WNb2MoAs4 [Pmm2] was studied in PET-OMAD-S (machine-learned potential), where its incompressibility equals 174 GPa. rhombohedral elemental sulfur (pressure: 1 GPa) was studied in rev-vdW-DF2 (remark: without LO-TO splitting), where its top zone-centre optical mode equals 436 1/cm. Measurements on S (R-3) at ambient pressure find a highest zone-centre phonon of 471 cm⁻¹ (183 K, Raman).